Simulation summary

DFT-PBE predicts that the (001) facet of RhSi (P2_1/c) (film 5.1 angstroms in thickness) has a mean distance to the closest neighbouring atom of 2.414 Å, a film thickness (nucleus to nucleus) of 3.132 Å and a closest atom–atom distance of 2.401 Å.
PBE+D3(BJ) predicts that a two-dimensional crystal of 2H-WSSe (P6_3mc) (layer count 2) has a conduction-band effective mass of 0.61 m_e.
DFT-PBE gives the (001) facet of InYN2 (I4_1/amd) (film 9.4 angstroms in thickness) an E_vac − E_F of 3.87 eV.
PBE+D3(BJ) gives SbNbS4 (P2/m) (remark: without LO-TO splitting) a highest-frequency Γ mode without LO–TO splitting of 333 cm⁻¹.
Experimentally, SnPtMgLi (F-43m) has a volume of 16.36 Å³/atom (diffraction). SevenNet-l3i5 (machine-learned potential) predicts that SnPtMgLi (F-43m) has a mean atomic volume of 17.2 Å³ per atom.
MACE-MPA-0 (machine-learned potential) gives a sheet of ScCl3 a formation energy of -2.25 eV per atom.
DFT-PBE predicts that the (11-20) facet of FeNi (R-3m) (film 5.0 angstroms in thickness) has a mean distance to the closest neighbouring atom of 2.430 Å, a film thickness (nucleus to nucleus) of 3.689 Å and a closest atom–atom distance of 2.406 Å.
HSE06@PBE predicts that a two-dimensional crystal of Zr2Hf2P4I3Cl (remark: doubtful: the step to a band edge, which was taken from another method's bands, may not hold here) has a CBM depth below vacuum of 3.92 eV.
DFT-PBEsol predicts that the (11-20) facet of Cd2Pb3S3Te2 (R3m) (film 4.2 angstroms in thickness) has a mean distance to the closest neighbouring atom of 2.659 Å, a film thickness (nucleus to nucleus) of 2.933 Å and a closest atom–atom distance of 2.414 Å.
rev-vdW-DF2 gives I substituting for Se (site 2 of 2) in PtPdSe4 (P21/c) (1 in 16) a substitution energy E_sub of 0.64 eV.
PET-MAD-S 1.6 (machine-learned potential) predicts that the Te_{Se}× defect in PtSeTe (P3m1) (27-atom supercell, referenced to the pure elements) (remark: doubtful: it includes the strain energy of another functional's geometry) has a defect formation enthalpy ΔH_f of 0.21 eV.
When bulk RbI (rocksalt, Fm-3m) is measured, the band gap is 6.1 eV. PBEsol+D3 gives the (110) facet of CsCl-type RbI (Pm-3m) (film 9.2 angstroms in thickness) a computed minimum direct band gap of 3.253 eV.
DFT-PBEsol gives the (10-10) facet of 4H-SiC (10.7-Å-thick slab passivated with hydrogen) an ionization energy of 4.97 eV.
DFT-PBE predicts that NaLiNb2O6 (R3) has a mean atomic volume of 11.9 Å³ per atom.
HSEsol predicts that a two-dimensional crystal of SnSb2Te4 (R-3m) (1L) has an ionization energy of 5.14 eV.
DFT (r2SCAN) gives the (11-20) facet of Ga2S3 (R-3) (film 9.3 angstroms in thickness) (remark: doubtful: the cells may differ in a second way, such as a distortion that only some of them made, so their differences needn't come from the stated change) a surface formation energy of 0.03 J/m2.